According to DFT-HSE06, Cs2SrThO4 (P2/m) has a calculated least direct gap of 3.70 eV.
At the DFT-HSE06 level, Tl2PdCl4 (P4/mmm) shows a calculated least direct gap of 2.84 eV.
At the DFT-r2SCAN level, zinc-blende BeS (F-43m) shows a calculated least direct gap of 6.21 eV.
According to DFT-HSE06, Na<sub>3</sub>B<sub>3</sub>O<sub>4</sub>(OH)<sub>4</sub> (Cc, #9) has a calculated least direct gap of 6.82 eV.
At the r²SCANh level, BaSr2Hf2O7 (I4/mmm) shows a calculated least direct gap of 5.19 eV, a calculated band gap with spin-orbit coupling of 5.01 eV, a density of 7.25 g/cm³ and an energy above competing phases of 13 meV/atom.
According to r²SCAN+U, FeF3 (P63/mmc) has a calculated least direct gap of 3.85 eV.
Measurements on Cu2MnGeS4 (Pmn21) find a band gap of 1.9 eV. At the r²SCAN+rVV10 level, orthorhombic Cu<sub>2</sub>MnGeS<sub>4</sub> shows a calculated least direct gap of 1.03 eV.
Measurements on LuSBr (Pmmn) find a density of 5.67 g/cm³ (FeOCl type, X-ray density). At the r²SCANh level, LuSBr (Pmmn, #59) shows a calculated least direct gap of 3.92 eV, a density of 5.34 g/cm³ and an energy above competing phases of -19 meV/atom.
At the DFT-HSE06 level, Pb<sub>2</sub>SeF<sub>2</sub> (P-3m1, #164) shows a calculated least direct gap of 2.51 eV.
At the DFT-HSE06 level, PbHgF<sub>4</sub> (R-3m, #166) shows a calculated least direct gap of 4.25 eV.
In the lab, NaAl(SO4)2 (C2/m) shows a density of 2.85 g/cm³ (monoclinic). According to DFT-HSE06, sodium aluminum sulfate (C2/m, #12) has a calculated least direct gap of 7.93 eV, a density of 2.79 g/cm³ and an energy above competing phases of -3 meV/atom.
According to r²SCAN0, Rb<sub>2</sub>LiAlF<sub>6</sub> (P-3m1, #164) has a calculated least direct gap of 11.34 eV, a density of 4.03 g/cm³ and an energy above competing phases of 6 meV/atom.
At the DFT-HSE06 level, NaMoF4 (C2/c) shows a calculated least direct gap of 4.44 eV and a density of 3.76 g/cm³.
At the r²SCAN+U level, Ba<sub>2</sub>BiNiO<sub>6</sub> (R-3m, #166) shows a calculated least direct gap of 1.45 eV.
According to DFT-HSE06, calcium sulfate (Cmcm, #63) has a calculated least direct gap of 7.55 eV.
At the DFT-HSE06 level, TlAuI3 (P21/c) shows a calculated least direct gap of 0.66 eV.
According to r²SCAN+U, LiMn<sub>2</sub>BO<sub>6</sub> (Fdd2, #43) has a calculated least direct gap of 2.30 eV.
At the DFT-HSE06 level, Cs<sub>2</sub>NaTlBr<sub>6</sub> (Fm-3m, #225) shows a calculated least direct gap of 1.93 eV.
According to DFT-HSE06, HgIF (P4/nmm, #129) has a calculated least direct gap of 0.50 eV.
According to r²SCAN0, cesium bromate (R3m, #160) has a calculated least direct gap of 6.85 eV, a density of 4.36 g/cm³ and an energy above competing phases of 230 meV/atom.
At the DFT-HSE06 level, Si<sub>4</sub>P<sub>3</sub>H<sub>7</sub> (P31m, #157) shows a calculated least direct gap of 3.88 eV.
According to DFT-HSE06, K<sub>2</sub>CuP (P3<sub>1</sub>21, #152) has a calculated least direct gap of 1.86 eV, a density of 2.53 g/cm³ and an energy above competing phases of 109 meV/atom.
According to DFT-HSE06, Cs2Au2ZnAs2 (C2/m) has a calculated least direct gap of 2.52 eV.
According to DFT-HSE06, Y<sub>2</sub>GeI<sub>2</sub> (R-3m, #166) has a calculated least direct gap of 1.04 eV.
According to DFT-HSE06, LiBaCl<sub>3</sub> (Cmcm, #63) has a calculated least direct gap of 6.29 eV.
According to DFT-r2SCAN, Rb2V4O9 (C2) has a calculated least direct gap of 1.64 eV.
At the DFT-HSE06 level, beryllium silicon nitride (P3m1, #156) shows a calculated least direct gap of 5.37 eV.
At the DFT-r2SCAN level, SrEu(SO3)2 (Pm) shows a calculated least direct gap of 1.04 eV.
In the lab, InPS4 (I-4) shows a band gap of 3.44 eV. At the DFT-HSE06 level, InPS<sub>4</sub> (I-4, #82) shows a calculated least direct gap of 3.60 eV.
In the lab, CuBS2 (I-42d) shows a band gap of 3.61 eV (powder, UV-Vis diffuse reflectance). At the DFT-HSE06 level, CuBS2 (I-42d) shows a calculated least direct gap of 2.77 eV.
At the DFT-HSE06 level, NaGdSiS<sub>4</sub> (Pnma, #62) shows a calculated least direct gap of 3.22 eV and a density of 3.28 g/cm³.
According to DFT-HSE06, Cs<sub>2</sub>NaIrF<sub>6</sub> (P-3m1, #164) has a calculated least direct gap of 4.80 eV.